Calculated properties

Calculations on Pt5ScP (space group P4/mmm, tetragonal) with r2SCAN yield a lattice constant a of 3.964 Å, a lattice constant c of 6.922 Å, a density of 16.05 g/cm³ and a mean distance to the nearest neighbour of 2.550 Å.
Calculations on C22H8S6 (space group P-1, triclinic) with r2SCAN+D3(BJ) yield a lattice constant a of 3.865 Å, a lattice constant b of 14.16 Å, a lattice constant c of 16.53 Å, a density of 1.799 g/cm³, a mean distance to the nearest neighbour of 1.312 Å and a shortest distance from H to its first shell of neighbours of 1.081 Å. Experiment gives it a = 3.894, b = 14.334, c = 16.551 Å (single crystal, 298 K, single-crystal X-ray diffraction, on the paper's own axes).
Calculations on Mn2LaSiN (space group Cmcm, orthorhombic) with r2SCAN yield a lattice constant a of 3.873 Å, a lattice constant b of 11.40 Å, a lattice constant c of 7.270 Å, a density of 6.019 g/cm³ and a mean distance to the nearest neighbour of 2.196 Å.
With r2SCAN, we obtain for Al2GaScO6 (space group P-3m1, trigonal) (uniaxial [0001] strain of +1.5%) a lattice constant a of 3.129 Å, a lattice constant c of 11.83 Å, a density of 4.379 g/cm³, a mean distance to the nearest neighbour of 1.909 Å, a shortest distance from O to its first shell of neighbours of 1.807 Å and a longest distance from O to its first shell of neighbours of 2.107 Å.